Calculated properties

Compound	Space group	Method	Volume [Å³ per atom]	measured
Li3SrAlO4	P-1	DFT-r2SCAN	10.8	-
monoclinic HfFeP6	C2/m, no. 12	DFT-r2SCAN	17.2	-
monoclinic CdGa7Al7PbAs16	C2, no. 5	DFT-r2SCAN	23.6	-
DyIn3O6	I212121	DFT-r2SCAN	13.6	-
orthorhombic Sr8O7	Cmme, no. 67	r2SCAN+rVV10	18.7	-
monoclinic Gd16AgCu15O48	C2/m, no. 12	DFT-HSE06	11.0	-
rhombohedral Ba3W2O9	R-3c, no. 167	r2SCAN+rVV10	14.6	volume 14.80 Å³/atom (diffraction)
trigonal Li6PuZr2N6	P-31m, no. 162	DFT-r2SCAN	10.6	-
triclinic Ba3PdV4(PO4)8	P1, no. 1	DFT-HSE06	14.0	-
tetragonal BaIrSn3	I4mm, no. 107	DFT-r2SCAN	26.7	-
tetragonal Cu4Mg7PtAl4Se16	P-4, no. 81	DFT-r2SCAN	23.7	-
CoNi4Zn4Ge2	Immm	DFT (LDA)	11.9	-
monoclinic Lu3InCr6O24	C2, no. 5	DFT-r2SCAN	13.3	-
HfNi4Pt	F-43m	DFT-r2SCAN	12.6	-
triclinic Ca6La5InGa18O6S36	P1, no. 1	HSEsol	21.2	-
tetragonal Ti2PdSn	I4/mmm, no. 139	DFT-r2SCAN	17.2	-